akimotoite (magnesium metasilicate), at 12 GPa; DFT-PBEsol (remark: without LO-TO splitting); maximum zone-center phonon frequency (no LO-TO splitting) 829 cm-1; vs experiment: MgSiO3 (R-3) at ambient pressure: highest zone-centre phonon 802 cm⁻¹ (powder, 293 K, Raman spectroscopy)